| Compound | Space group | Case | Functional | Remark | Result | experiment |
|---|---|---|---|---|---|---|
| Ga$_3$Al$_5$P$_4$Sb$_4$ | R3m, rhombohedral | neutral $\mathrm{V_{Al}}$ defect (site 3 of 5), 48-atom host supercell, chemical potentials taken from the elemental phases | SevenNet-0+D3(BJ) (machine-learned potential) | - | formation enthalpy 1.9 eV | - |
| NbWSe$_3$Te | P3m1, trigonal | $\mathrm{Bi_{W}}$ defect, 1/4 substitution | PBE | doubtful: the average over energy may be far from the value at the Fermi level itself, and can even change the other way | density of states within about 0.4 eV of the Fermi energy 0.546 states/eV per atom | - |
| Ti$_3$Sn(001) | Cmcm, orthorhombic | 9.4 Å thick film | r²SCAN+rVV10 | - | WF 4.4 eV | - |
| CuTaO$_3$(11-20) | R-3c, rhombohedral | 5.2 Å thick film | RPBE | - | computed smallest valence-to-conduction band gap at the same k-point 2.163 eV | bulk CuTaO3 (R-3c): band gap 2.23 eV (powder, diffuse reflectance) |
| silica | Cc, monoclinic | - | PBE | - | ΔE$_f$ -2.8 eV per atom | formation enthalpy -907.4 kJ/mol (298.15 K, assessed thermochemical data) |
| ordered Sn$_{0.5}$Ge$_{0.5}$Te(110) | P4/mmm, tetragonal | 15.3 Å thick film | r2SCAN | - | WF 4.0 eV | - |
| gold | Fm-3m, cubic | $\mathrm{Co_{Au}}$ defect, doped with 12.5% cobalt | rSCAN | - | density of states within about 0.4 eV of the Fermi energy 0.335 states/eV per atom; spin polarization around the Fermi energy -11.43 %; total magnetization of the cell 2.13 μ_B; largest atomic spin magnetic moment 2.002 μ_B | - |
| MoSn$_2$S$_6$ | R-3, rhombohedral | ultrathin sheet, number of layers: 2 | LDA | doubtful: the cells may differ in a second way, such as a distortion that only some of them made, so their differences needn't come from the stated change | cleaving energy 0.2 J m⁻² | - |
| chalcopyrite BeSiAs$_2$(110) | - | 7.5 Å thick film | r2SCAN | - | electron affinity 4.7 eV | - |
| ordered Ta$_{0.5}$Nb$_{0.5}$C | P4/mmm, tetragonal | - | PET-OMAD-S (machine-learned potential) | - | bulk modulus 290 GPa | - |
| Ba2PtAuAs2 | P-6m2 | neutral Au vacancy, 24-atom cell, from the pure elements | PET-OMAD-S (machine-learned potential) | - | formation enthalpy 0.9 eV | - |
| barium tetrafluorostannate | P4/nmm, tetragonal | ultrathin sheet, number of layers: 2 | HSE06@PBE | - | computed smallest valence-to-conduction band gap at the same k-point 4.346 eV | - |
| ordered Zr$_{0.5}$Ti$_{0.5}$Si | Pmn2$_1$, orthorhombic | neutral $\mathrm{V_{Si}}$ defect (next to 2 Si, 3 Ti and 4 Zr), 32-atom simulation cell | PBEsol | - | average nearest-neighbor outward relaxation at the defect site -0.020 Å; maximum host-atom displacement Δr$_{max}$ 0.105 Å | - |
| Ti12In2GaSn | P-6m2 | - | PW91 | doubtful: it includes the strain energy of another functional's geometry | Ti$_6$InGa–Ti$_6$InSn mixing energy (P-6m2 endmembers as reference) -0.819 meV per atom | - |
| Ni$_2$Cu$_3$ | - | (001) thin film, ≈12-Å-thick layer, film plane {110} in the underlying cubic frame | PBE | doubtful | density of states within about 0.2 eV of the Fermi energy 0.853 states/eV per atom | - |
| GaBP$_2$(11-20) | P3m1, trigonal | 3.5 Å thick film | PBEsol | - | electron affinity 4.4 eV | - |